Compound; Symmetry; Case; Method; Remark; Result; experiment
PdNiSi2; P21/m; (010) face, 8.5 Å slab; MACE-MPA-0 (machine-learned potential); -; surface energy 1.58 J/m2; -
BiSbTe3; -; two-dimensional crystal; HSE06@PBE; -; "calculated widest gap near the Fermi level 1.192 eV; calculated gap between filled and empty levels 1.192 eV"; -
HfZrTaSe6; -; Bi substituting for Se (next to 2 Ta and 1 Zr) in a sheet, 1 in 18; GGA-PBEsol; doubtful; work function 4.87 eV; -
MgGeN2; R3m; (11-20) face, 4.8 Å slab; GGA-PBE; -; ionization potential 5.11 eV; -
Bi3Se2S; P-3m1; (11-20) face, 6.8 Å slab; GGA-PBE; doubtful: it includes the strain energy of another functional's geometry; surface energy 0.28 J/m2; -
AlSb; F-43m; (110) face, 11.0 Å slab; PW91; -; ionization potential 4.84 eV; ionisation energy 5.22 eV ((110) face)
ordered Ge0.75Si0.25; P-1; -; r²SCAN; -; "lattice constant a 3.966 Å; lattice constant b 6.864 Å; lattice constant c 6.868 Å"; -
PdAuAl4; R-3m; (11-20) face, 6.4 Å slab; PET-OMAD-S (machine-learned potential); -; surface energy 1.33 J/m2; -
TiSi2O6; C222; F_i^{0} defect, pure-element reservoirs, 36-atom supercell; SevenNet-l3i5+D3(BJ) (machine-learned potential); -; formation energy -0.73 eV; -
ordered In0.4Ga0.4Al0.2P; R3m; -; PET-OMAD-S (machine-learned potential); -; "elastic constant C44 31.51 GPa; Poisson's ratio (Hill average) 0.285; Vickers hardness (empirical estimate) 5.490 GPa; longitudinal speed of sound in a polycrystal 5.426 km/s; transverse speed of sound in a polycrystal 2.975 km/s; elastic Debye temperature 351.0 K"; -
ordered Sc0.5Al0.5N; P3m1; (11-20) face, 8.3 Å slab; GGA-PBE; -; ionization potential 4.26 eV; -
HfZr2CN2; Imm2; (010) face, 6.9 Å slab; LDA; doubtful: it includes the strain energy of another functional's geometry; surface energy 2.00 J/m2; -
ordered InP0.25As0.5Sb0.25; R3m; P_Sb^{0} defect, pure-element reservoirs, 32-atom supercell; GGA-PBEsol; -; formation energy -0.36 eV; -
Co3Ag; Pmmn; (100) surface, 8.2 Å film; PET-OMat-S (machine-learned potential); -; surface energy 1.56 J/m2; -
ordered Cd0.8Zn0.2S0.6Se0.4; Cm; P_S defect (site 1 of 3), 1/9 substitution; HSE; -; "calculated widest gap near the Fermi level 1.445 eV; calculated gap between filled and empty levels 0.000 eV"; -
Na2CdSnTe4; I-42m; -; GGA-PBEsol; without LO-TO splitting; highest zone-center phonon 190 cm-1; -